We ran v2-sregTM on monoclinic K2RuBr6(1 1 0) (space group C2/m) (11.7 Å slab) and found that its ionization potential (IP) is 5.86 eV.
When orthorhombic FrAuSe(1 0 0) (space group Cmcm) (7.3 Å slab) is calculated with HSE06, the ionization potential (IP) is 4.64 eV.
When a freestanding sheet of monoclinic AsP3 (space group Cm) (2L) is calculated with MVS (remark: doubtful), the ionization potential (IP) is 6.09 eV.
When tetragonal BeP2(0 0 1) (space group P4_12_12) (4.2 Å slab) is calculated with MGGAC, the ionization potential (IP) is 5.89 eV.
We ran r2SCAN on rhombohedral ordered Ga0.4Al0.6P0.2As0.8(11-20) (space group R3m) (8.0 Å slab) and found that its ionization potential (IP) is 5.55 eV.
We ran LDA on tetragonal Cs2SnCl4Br2(1 0 0) (space group I4/mmm) (7.5 Å slab) and found that its ionization potential (IP) is 6.91 eV.
When orthorhombic Al2Se3(1 1 0) (space group Imm2) (7.3 Å slab) is calculated with TASK, the ionization potential (IP) is 6.66 eV.
We ran HSE06@PBE on orthorhombic LaSO(1 1 0) (space group Cmce) (10.7 Å slab) and found that its ionization potential (IP) is 4.23 eV.
When the (10-11) surface of CaZn2P2 (space group P-3m1) (6.1 Å film) is calculated with PBEsol, the ionization potential (IP) is 4.84 eV. Measurements on CaZn2P2 (P-3m1) find an ionisation energy of 5 eV (powder, photoelectron yield spectroscopy).
We ran PBEsol on monoclinic Ga2AlB2As5(0 1 0) (space group Cm) (3.7 Å slab) and found that its ionization potential (IP) is 5.46 eV.
When rhombohedral NaLuSe2(11-20) (space group R-3m) (8.0 Å slab) is calculated with sX-LDA, the ionization potential (IP) is 5.59 eV.
We ran rVV10 on a freestanding sheet of trigonal Nb3SBr7 (space group P3m1) (2L) (remark: doubtful) and found that its ionization potential (IP) is 6.02 eV.
We ran HISS on ilmenite-type MgTiO3(10-11) (12.5 Å slab) and found that its ionization potential (IP) is 7.95 eV.
We ran HSE06 on the (010) surface of La2NiTiO6 (space group P21/c) (11.1 Å film) and found that its ionization potential (IP) is 6.41 eV.
When trigonal Li2TeF6(10-11) (space group P-31m) (9.6 Å slab) is calculated with HSE06, the ionization potential (IP) is 7.99 eV.
When the (010) surface of Ag2SnTiS4 (space group Pmn21) (13.1 Å film) is calculated with LDA, the ionization potential (IP) is 5.65 eV.
When the (100) surface of BaCaCdSb2 (space group Cmc21) (7.1 Å film) is calculated with WC, the ionization potential (IP) is 3.39 eV.
When trigonal RbHgBiBr6(11-20) (space group P312) (11.0 Å slab) is calculated with HSE06, the ionization potential (IP) is 7.37 eV.
We ran HSE06 on orthorhombic SrAgBi(0 1 0) (space group Pnma) (9.9 Å slab) and found that its ionization potential (IP) is 3.55 eV.
When triclinic Na3LiWO5(0 0 1) (space group P-1) (14.1 Å slab) is calculated with HSE06, the ionization potential (IP) is 5.73 eV.
When rhombohedral ordered AlP0.5Sb0.5(11-20) (space group R3m) (6.2 Å slab) is calculated with r2SCAN+D3(BJ)-ATM+SOC, the ionization potential (IP) is 5.27 eV.
We ran r2SCAN on the (001) surface of HfTiSi2O8 (space group Immm) (9.6 Å film) and found that its ionization potential (IP) is 7.23 eV.
We ran r2SCAN on tetragonal ordered MgSe0.5Te0.5(1 1 0) (space group I-42d) (17.5 Å slab) and found that its ionization potential (IP) is 6.18 eV.
When hexagonal MgO(11-20) (space group P6_3mc) (8.1 Å slab) is calculated with HISS, the ionization potential (IP) is 7.12 eV. When MgO (Fm-3m) is measured, the ionisation energy is 9.1 eV (UPS).
We ran EV93 on a (101)-cut slab of BaCaAsF (about 8 Å thick, orientation given in the ordered crystal's axes, with lead in place of the outermost calcium) and found that its ionization potential (IP) is 3.35 eV.
When tetragonal LiZnPO4(1 0 0) (space group I-4) (11.8 Å slab) is calculated with PBEsol, the ionization potential (IP) is 7.73 eV.
We ran PBEsol on tetragonal ordered Sr0.5Ca0.5TiO3(1 0 0) (space group I-42m) (5.4 Å slab) and found that its ionization potential (IP) is 5.68 eV.
We ran r2SCAN on a freestanding sheet of Pt3TeS4Se (remark: doubtful) and found that its ionization potential (IP) is 5.69 eV.
We ran rev-vdW-DF2 on orthorhombic PbSn2Te3(0 1 0) (space group Immm) (15.9 Å slab) and found that its ionization potential (IP) is 4.44 eV.
When double perovskite La2ZnIrO6(0 1 0) (8.6 Å slab) is calculated with HSE12s (remark: doubtful: this k-mesh is coarse for a metal), the ionization potential (IP) is 5.59 eV.
We ran r2SCAN on rhombohedral KClF6(11-20) (space group R-3) (11.2 Å slab) and found that its ionization potential (IP) is 8.44 eV.
When monoclinic Li2CaBr4(1 1 0) (space group C2/m) (12.1 Å slab) is calculated with HISS, the ionization potential (IP) is 8.28 eV.